{"compound": "WVS2Se2", "space_group": "P-6m2", "method": "r2SCAN meta-GGA", "highest spin moment of any atom [μB]": 1.042}
{"compound": "Al₂PSb", "space_group": "No. 156", "system": "uniaxial [11-20] strain of +3%", "method": "PET-OMat-S (machine-learned potential)", "elastic strain energy [meV atom⁻¹]": 5.561, "axial stress under uniaxial loading (tensile positive) [GPa]": 2.376}
{"compound": "Al₃PAsSb", "space_group": "No. 8", "method": "mBJ", "calculated bandgap [eV]": 1.50}
{"compound": "Y₆Al₂C", "space_group": "No. 225", "method": "DFT (PBEsol)", "volume per atom [Å3/atom]": 24.5}
{"compound": "Au₂Ni₄In₂BC", "space_group": "No. 139", "method": "optB88-vdW", "calculated bandgap [eV]": 0.00}
{"compound": "rock-salt CaTe", "space_group": "Fm-3m", "system": "at 1.5 GPa", "method": "HSE06 hybrid DFT", "calculated bandgap [eV]": 2.27, "measured": "CaTe (Fm-3m) at ambient pressure: optical gap = 4.1 eV"}
{"compound": "Au₄Si", "space_group": "No. 121", "method": "DFT-LDA", "formation enthalpy [eV/atom]": -0.04}
{"compound": "MoW3N4", "space_group": "Amm2", "method": "HSE06 hybrid DFT", "D(E) averaged from about 0.2 eV below to about 0.2 eV above EF [states/eV per atom]": 0.428}
{"compound": "LaAgSi", "space_group": "I41md", "system": "+2.4% biaxial strain in the (001) plane", "method": "PET-MAD-S 1.6 (machine-learned potential)", "elastic strain energy [meV atom⁻¹]": 9.331, "half-trace of the in-plane stress tensor (compression negative) [GPa]": 2.548}
{"compound": "Ga₃In₂P₄Sb", "space_group": "No. 8", "system": "same cell size and shape as Ga₃In₂As₄Sb", "method": "r2SCAN meta-GGA", "remark": "without LO-TO splitting", "top zone-centre optical mode [cm-1]": 322}
{"compound": "MgPtIn", "space_group": "No. 216", "method": "SOGGA", "D(E) averaged from about 0.2 eV below to about 0.2 eV above EF [states/eV per atom]": 0.440, "average Fermi velocity [10⁵ m/s]": 9.061, "Voigt–Reuss–Hill shear modulus [GPa]": 24.39, "aggregate Young's modulus Y (VRH) [GPa]": 67.44, "single-crystal elastic constant C11 [GPa]": 130.9, "single-crystal elastic constant C12 [GPa]": 77.88}
{"compound": "GaAl3N3P", "space_group": "Cm", "system": "-3% biaxial strain in the (010) plane", "method": "DFT (PBEsol)", "remark": "without LO-TO splitting", "top zone-centre optical mode [cm-1]": 676}